Simulation summary

formula, symmetry, case, functional, remark, result, experimental value
InSbTe3, Cmc2_1, -, DFT (LDA), -, volume 31.2 Å^3/atom, -
orthorhombic SrZrO3, Pnma, "(001)-plane biaxial strain: +2%, cell clamped out of plane", optB88-vdW, -, calculated lowest direct bandgap 3.654 eV, -
1T-TiS2, -, -, SCAN+rVV10, -, calculated band gap Eg 0.16 eV, "optical gap = 0.7 eV (C6 (CdI2 type), 298 K, near-stoichiometric, slightly Ti-rich)"
BaSrC4, P-1, -, PET-OMat-S (machine-learned potential), -, volume 21.6 Å^3/atom, -
reidite (ZrSiO4), -, +1.6% biaxial strain parallel to (001), rigid-ion Morse (force field), without LO-TO splitting, highest phonon wavenumber at q = 0 (without LO–TO splitting) 886 cm^-1, "unstrained ZrSiO4 (I41/a): highest zone-centre phonon = 887 cm⁻¹ (298 K, Raman)"
CuAu-type AgInS2, -, -, MACE-MPA-0+D3(BJ) (machine-learned potential), without LO-TO splitting, highest phonon wavenumber at q = 0 (without LO–TO splitting) 285 cm^-1, -
HfTe, I4_1md, -, DFT (LDA), -, frequency of the lowest Γ-point optical mode (negative values denote imaginary frequencies) 94.09 cm^-1, -
ZrSn3S7Se, P3m1, -, DFT (LDA), -, volume 21.8 Å^3/atom, -
Hf2PdIn, P4/mmm, at the lattice parameters of Hf2CuIn, PBEsol+DMFT, -, largest persistent d-electron local moment in the paramagnet 0.020 μ_B; largest equal-time local magnetic moment of any d shell 0.822 μ_B; quasi-particle mass in units of the bare band mass 1.005, -
LaPtCuGa, R3m, -, DFT-PBEsol, -, volume 19.8 Å^3/atom, -
CaMg2Bi2, P-3m1, -, DFT-r2SCAN, -, formation energy -0.70 eV per atom, -
SnGe3Si2N8, R3m, -, AK13, -, orientationally averaged effective hole mass (harmonic average) 0.849 m₀, -